First-principles data

We ran r²SCAN on HfSnS2Te2 in P3m1 and found that its electronic density of states near the Fermi level (within about 0.2 eV) is 0.196 states/eV per atom.

We ran GGA-PBEsol on Cu2Ge in #225 and found that its formation energy is 0.1 eV per atom.

When Mo2Hf2CN3 in #123 is calculated with GGA-PBEsol, the softest optical mode frequency at q = 0 (negative if unstable) is -192.0 cm⁻¹.

When ordered GaP0.25As0.5Sb0.25 in #160 is calculated with GFN1-xTB (tight binding), the arithmetic mean of the Voigt and Reuss shear moduli is 23.58 GPa, the E_VRH is 62.41 GPa, the C11 is 91.04 GPa, the C12 is 49.45 GPa, the C13 is 33.89 GPa and the C33 is 114.4 GPa.

We ran r²SCAN on Ba4Sb3AsO14 in #12 and found that its ε(0) is 23.

We ran r2SCAN+SOC on Pt2BaAs in #122 and found that its volume per atom is 28 Å³/atom.

When PbSb2O6-type CaSb2O6 in P-31m (-3% biaxial strain in the (0001) plane) is calculated with rev-vdW-DF2 (remark: doubtful), the directionally averaged hole effective mass (harmonic mean) is 3.433 m0.

When InAlRaTe4 in #23 (under uniaxial strain of +2.4% in the [100] direction, other dimensions fixed) is calculated with r²SCAN, the strain energy is 3.734 meV atom⁻¹ and the axial stress under uniaxial loading (tensile positive) is 1.257 GPa.

We ran rVV10 on BiSBr in P21/m (+1.6% biaxial strain in the (100) plane, other dimensions held) and found that its calculated lowest direct bandgap is 1.547 eV. In the lab, BiSBr (Pnma) shows a smallest direct gap of 1.97 eV (nanostructure, diffuse reflectance).

When HgCN2 in P21/c (+3% biaxial strain in the (010) plane) is calculated with r2SCAN+SOC, the calculated lowest direct bandgap is 2.573 eV.

We ran r²SCAN on CuIr2Ba in #160 (-3.6% (0001) biaxial strain, out-of-plane dimension fixed) (remark: without LO-TO splitting) and found that its maximum zone-center phonon frequency (no LO-TO splitting) is 245 cm⁻¹.

We ran BEEF-vdW on ordered Ba2.5Sr0.5Zn in #139 and found that its electronic density of states near the Fermi level (within about 0.4 eV) is 1.265 states/eV per atom and its enthalpy of mixing ΔH_mix from the P4/mmm end members Sr3Zn and Ba3Zn is -4.143 meV atom⁻¹.

We ran GGA-PBEsol on Ba4H4At3I in #107 (remark: without LO-TO splitting) and found that its maximum zone-center phonon frequency (no LO-TO splitting) is 813 cm⁻¹.

When AlGa2As3 in #119 (+2% (001) biaxial strain, out-of-plane dimension fixed) is calculated with GFN1-xTB (tight binding), the strain energy is 6.825 meV atom⁻¹ and the mean biaxial stress (tension positive) is 2.247 GPa.

When KCa2InCl6 in R3 is calculated with TPSSh, the calculated lowest direct bandgap is 4.605 eV.

When ordered SrMg0.5Zn0.5 in #123 (+2.25% shear, axes [100] and [001]) is calculated with PBEsol+SOC, the softest optical mode frequency at q = 0 (negative if unstable) is 79.09 cm⁻¹.

We ran HISS on Ba3La in P-6m2 (remark: without LO-TO splitting) and found that its maximum zone-center phonon frequency (no LO-TO splitting) is 87 cm⁻¹.

We ran HSE on Ga2Ni2La in #139 and found that its formation energy is -0.6 eV per atom.

We ran DD-r2SCANH on Pb2CsF5 in #139 (-1.6% uniaxial deformation along [100]) and found that its calculated lowest direct bandgap is 6.415 eV.

We ran DD-RSH-CAM on ZnK4Sb2 in #166 (biaxially strained by +1% in the (10-10) plane) and found that its calculated band gap is 1.9 eV.

We ran GGA-PBEsol on ordered In2CS0.5Se0.5 in #82 and found that its θD from elastic constants is 300.1 K.

When BaCaAuSb in F-43m is calculated with SCAN, the volume per atom is 31 Å³/atom.

We ran GGA-PBEsol on MoNbN in #129 (remark: without LO-TO splitting) and found that its maximum zone-center phonon frequency (no LO-TO splitting) is 594 cm⁻¹.

We ran GGA-PBEsol on Hg2Zn6S5Se3 in P3m1 and found that its softest optical mode frequency at q = 0 (negative if unstable) is 14.62 cm⁻¹.

When Zn4PdIr2 in #139 is calculated with PET-OMAD-S (machine-learned potential), the softest optical mode frequency at q = 0 (negative if unstable) is 53.11 cm⁻¹.

When chalcopyrite-type CuPN2 (+2.25% uniaxial deformation along [110]) is calculated with PET-OMat-S (machine-learned potential), the strain energy is 3.257 meV atom⁻¹ and the axial stress under uniaxial loading (tensile positive) is 4.681 GPa.

We ran PET-OMat-S (machine-learned potential) on SnSi4Ge2C in #8 (biaxially strained by -1.5% in the (001) plane) and found that its softest optical mode frequency at q = 0 (negative if unstable) is 54.98 cm⁻¹.

We ran OFR2 on Cd4Te3Se in P-43m and found that its enthalpy of mixing ΔH_mix from the F-43m end members CdTe and CdSe is 9.798 meV atom⁻¹.

We ran GGA-PBEsol on Sr2BaSb2 in #164 and found that its formation energy is -1.0 eV per atom.

We ran SCAN on TiMoZr2Si4 in #6 and found that its electronic density of states near the Fermi level (within about 0.2 eV) is 0.483 states/eV per atom.

When CaBiS2Cl in C2/m is calculated with WC, the formation energy is -1.4 eV per atom.

When InAuTe2 in #1 (biaxially strained by +0.8% in the (001) plane) is calculated with GGA-PBEsol (remark: doubtful), the orientationally averaged electronic relative permittivity εr,∞ is 15.70 and the n_avg (long-wavelength limit, mean over directions) is 3.962. Experiment gives InAuTe2 (chalcopyrite, I-42d) a refractive index of 3.3 (film, at 650 nm).